Calculated properties

1. CrSBr (I41md): r²SCAN+rVV10 net spin moment 1.00 Bohr magnetons per atom; vs experimental value: CrSBr (orthorhombic layered van der Waals, Pmmn): saturation moment per atom 0.9167 μB (single crystal, in a saturating field, magnetization)